Simulation summary

| Formula | Space group | Case | measured | Functional | Remark | Result |
|---|---|---|---|---|---|---|
| W<sub>3</sub>NbSSe<sub>7</sub> | P3m1 | neutral selenium-site vacancy (VSe) (site 6 of 7), pure-element reservoirs, 36-atom supercell | - | LDA | doubtful: it includes the strain energy of another functional's geometry | E<sub>form</sub> 3.46 eV |
| ZrHfO<sub>4</sub> | P-4m2 | fluorine-for-oxygen substitution (FO) (next to 2 Zr), x_F = 25% | - | PBE | doubtful | total spin moment per cell 0.102 Bohr magnetons; highest spin moment of any atom 0.038 Bohr magnetons |
| AlInMgO<sub>4</sub> | R3m | (11-20) face, 5.0 Å thick layer | - | SevenNet-l3i5 (machine-learned potential) | - | E<sub>surf</sub> 1.20 J m-2 |
| SiCO<sub>4</sub> | P2<sub>1</sub> | boron-for-carbon substitution (BC), 1-in-4 replacement | - | PET-OMat-S+D3(BJ) (machine-learned potential) | - | substitution energy -2.57 eV |
| AlB2-type LuB<sub>2</sub> | P6/mmm | - | a = 3.239, c = 3.694 Å (hexagonal AlB2 type, powder XRD), density 9.76 g/cm³ (hexagonal) | PBEsol | - | lattice constant a 3.212 angstrom; c lattice constant 3.654 angstrom; theoretical density 9.996 g/cm^3; ⟨d<sub>NN</sub>⟩ 2.104 angstrom; mean Lu–neighbor distance (12 nearest neighbors) 2.603 angstrom |
| VTiSi<sub>4</sub> | P2<sub>1</sub>/m | (010) face, 7.1 Å thick layer | - | LDA | - | work function Φ 4.54 eV |
| FeNi<sub>3</sub> | - | (111) thin film, ≈8 Å thick, Ni → Co substitution at the outermost Ni sites | - | PBEsol | doubtful | near-E<sub>F</sub> spin polarization -74.27 % |
| kieserite-type MgH<sub>2</sub>SeO<sub>5</sub> | - | neutral selenium-on-magnesium antisite (SeMg), pure-element reservoirs, 36-atom supercell | - | MACE-MPA-0 (machine-learned potential) | - | E<sub>form</sub> 7.63 eV |
| CoICl | - | freestanding sheet | - | optB86b-vdW | doubtful: it includes the strain energy of another functional's geometry | mixing energy relative to isostructural CoCl<sub>2</sub> and CoI<sub>2</sub> sheets -7.542 meV/atom |
| rhombohedral In<sub>2</sub>O<sub>3</sub> | - | (0001) face, 19.3 Å thick layer | bulk In2O3 (corundum type, R-3c): band gap 3.0 eV (approximate) | PBEsol | - | theoretical bandgap energy 1.16 eV |
| WHfCN | P3m1 | (11-20) face, 8.9 Å thick layer | - | PBEsol | - | E<sub>surf</sub> 3.08 J m-2 |
| rutile CrO2 | P42/mnm | (001) surface, 7.3 Å film | - | PBE | - | VBM depth below vacuum 6.43 eV |
| Sn2GeSi5 | R3m | B substituting for Si (site 5 of 5), 1 in 20 | - | PBEsol | doubtful: it includes the strain energy of another functional's geometry | substitution energy 0.92 eV |
| AlTaO4 | C2/m | neutral Al vacancy, 36-atom cell | - | r2SCAN | - | total spin moment per cell 2.999 Bohr magnetons; highest spin moment of any atom 0.695 Bohr magnetons |
| rock-salt AgCl | Fm-3m | (001) surface, 21.8 Å film | AgCl (Fm-3m): ionisation energy 7.55 eV (UPS) | r2SCAN+rVV10 | - | VBM depth below vacuum 5.66 eV |
| TaBaS<sub>3</sub> | - | (10-10) thin film, around 12 Å in thickness | - | LDA+SOC | - | work function Φ 3.38 eV |
| Zn<sub>2</sub>CdMgO<sub>4</sub> | Pm | - | - | SevenNet-l3i5 (machine-learned potential) | - | bulk modulus K 116 GPa |
| CdMgTe<sub>2</sub> | R3m | - | - | PET-OMAD-S (machine-learned potential) | - | cell volume per atom 33.8 Å³/atom |
| HgZn3S3Se | P3m1 | Ga substituting for Hg, 1 in 4 | - | PBE | - | lattice constant a 3.944 angstrom; c lattice constant 13.27 angstrom; average nearest-neighbor distance at the 4-coordinate dopant site 2.488 angstrom; atomic volume change ΔΩ/Ω<sub>0</sub> -0.534 % |
| TiAlO3 | R3c | (11-20) surface, 7.4 Å film | - | PBEsol | - | E<sub>surf</sub> 1.54 J m-2 |
| SnGeSb4Te4Se4 | - | sheet | - | r2SCAN | - | theoretical bandgap energy 0.34 eV |
| ScInN<sub>2</sub> | Cm | (010) face, 8.9 Å thick layer | - | PBE0 | - | theoretical direct gap E<sub>g</sub>,dir 2.934 eV |
| alpha-GaGeTe | - | freestanding sheet, layer count 2 | - | HSE06 | - | theoretical direct gap E<sub>g</sub>,dir 1.212 eV |
| AlInCu<sub>2</sub>O<sub>4</sub> | C2/m | - | - | PBE | doubtful | average high-frequency dielectric constant 5.385; directionally averaged long-wavelength refractive index 2.321 |